Computed values

compound & space group & system & observed & method & remark & result \\
\hline
Hg$_{4}$Se$_{5}$Sn & R-3m & in the unit cell of Pb$_{4}$SnSe$_{5}$ & - & DFT (PBEsol) & doubtful & density of states within about 0.2 eV of the Fermi level 0.325 states/eV per atom \\
Co$_{2}$Fe$_{7}$ & P-3m1 & under biaxial strain of +1.5% in the (0001) plane & - & HSEsol & - & density of states within about 0.2 eV of the Fermi level 0.261 states/eV per atom; spin polarisation near the Fermi level -36.43 %; largest spin moment on one atom 2.932 μB \\
bcc F$_{6}$S & Im-3m & external pressure of 4 GPa & F6S (C2/m) at ambient pressure: volume = 12.64 Å³/atom (diffraction) & r2SCAN+D3(BJ) & doubtful: the pseudopotential, basis or grid may have caused an error & volume 11 Å³ per atom \\
Ba$_{6}$HgIn$_{3}$Zn$_{2}$ & Immm & - & - & DFT (r2SCAN) & - & density of states within about 0.4 eV of the Fermi level 0.738 states/eV per atom \\
BiHfMg$_{2}$O$_{6}$ & R3 & under biaxial strain of -2.4% in the (0001) plane & - & DFT (r2SCAN) & - & density of states within about 0.2 eV of the Fermi level 0.479 states/eV per atom; mean in-plane stress, positive in tension -7.948 GPa \\
CaIO$_{6}$Tl & P312 & - & - & DFT (r2SCAN) & - & calculated band gap 2.2 eV \\
Cr4PdAlS8 & F-43m & spins parallel & - & DFT (PBEsol) & - & volume 17 Å³ per atom \\
Cu$_{2}$In$_{2}$Pd$_{3}$ & R-3m & under biaxial strain of +0.5% in the (0001) plane & - & hybrid DFT (HSE06) & - & volume 16 Å³ per atom \\
Nb8Os & I4/mmm & - & - & PET-OMat-S (machine-learned potential) & - & volume 18 Å³ per atom \\
HNiO2 & Pmn21 & - & HNiO2 (phase not stated): optical gap = 1.75 eV (approximate, n-type, charged electrode material, optical absorption) & hybrid DFT (HSE06) & - & calculated band gap 0.0 eV \\
Pt2Al & Pnma & +1.2% biaxial strain in the (010) plane & - & DFT (r2SCAN) & - & lattice constant a 5.479 Å; lattice constant b 4.022 Å; lattice constant c 8.037 Å; density 15.64 g/cm³; mean distance to the nearest neighbour 2.554 Å; shortest distance from Al to its first shell of neighbours 2.543 Å \\
AuFe$_{2}$Y$_{3}$ & P4/mmm & - & - & PBEsol+DMFT & - & largest instantaneous moment of a d shell 2.189 μB \\